Calculated properties

| Compound | Symmetry | System | Theory | Remark | Result | measured |
|---|---|---|---|---|---|---|
| ordered Mg0.5Cd0.5Sn0.5Ge0.5O3 | R3 | - | LDA | doubtful: it includes the strain energy of another functional's geometry | formation energy per atom -1.97 eV per atom | - |
| Co1 Mg1 O2 | Pmn21 | - | MACE-MPA-0 (machine-learned potential) | not the ground state | bulk modulus 109 GPa | - |
| Ge1 Sb1 Sc3 Se7 | P3m1 | - | rev-vdW-DF2 | - | theoretical Eg 0.80 eV | - |
| zinc-blende SnC | F-43m | - | GGA-PBE | - | cell volume per atom 16.4 A^3/atom | - |
| ordered PbHf0.5Ti0.5O3 | P4mm | at 20 GPa | GGA-PBE | - | lattice parameter a 3.919 Å; cell parameter along the c axis 7.956 Å; density 10.01 g/cc; mean nearest-neighbour (NN) spacing 2.054 Å; shortest bond length from Hf to its first coordination sphere 1.961 Å; maximum distance from Hf to its first-shell neighbors 1.987 Å | - |
| WMoS2Se2 | Pm | +3% biaxial strain in the (001) plane | GFN1-xTB (tight binding) | doubtful: it relaxed to a cell whose proportions differ from the given one's by over 8% | average electron effective mass 0.74 mₑ | - |
| F2 Ge1 | Pnma | (001) in-plane biaxial strain of +0.75% | PBE+D3(BJ) | doubtful | hole conductivity effective mass (directional harmonic mean) 6.327 mₑ | - |
| Ba2ZrFeO6 | Fm-3m | - | GGA-PBE | doubtful | lattice parameter a 8.194 Å; mean nearest-neighbour (NN) spacing 2.182 Å | - |
| F4 Li1 Sc1 | R-3m | applied [0001]–[1-100] shear of +4.5% | PET-OMat-S (machine-learned potential) | - | strain energy 2.265 meV atom⁻¹; shear component of the stress tensor 1.475 GPa | - |
| O6 Sn1 Sr2 Ti1 | Pmm2 | lattice parameters set to Ba2TiSnO6 values | HSE06 | - | theoretical lowest direct bandgap 4.285 eV | - |
| CaMnBi2 | P4/nmm | -3% biaxial strain in the (110) plane | GGA-PBEsol | - | lattice parameter a 4.419 Å; cell parameter along the c axis 10.21 Å; density 8.550 g/cc; mean nearest-neighbour (NN) spacing 2.939 Å; shortest bond length from Mn to its first coordination sphere 2.756 Å; maximum distance from Mn to its first-shell neighbors 2.756 Å | unstrained CaMnBi2 (P4/nmm): a = 4.5, c = 11.08 Å |
| Al1 Bi1 O6 Sc2 | R3 | - | GW (G0W0@PBE) | - | theoretical lowest direct bandgap 4.195 eV | - |
| La1 Nb1 O4 | P2/c | - | SevenNet-l3i5 (machine-learned potential) | - | formation energy per atom -3.09 eV per atom | - |
| Br1 Cs1 Ge1 I2 | P4/mmm | - | PET-MAD-S 1.6 (machine-learned potential) | without LO-TO splitting | highest optical phonon frequency at Γ 66 cm^-1 | - |
| ordered Si0.125Ge0.875 | P3m1 | -4.5% [0001] uniaxial strain, lateral dimensions fixed | LDA | - | wavenumber of the lowest-lying optical phonon at the Brillouin zone centre (negative if imaginary) 43.43 cm^-1 | - |
| Pb2 S2 Sn1 Te1 | Imm2 | - | LAK | doubtful | average electron effective mass 0.17 mₑ | - |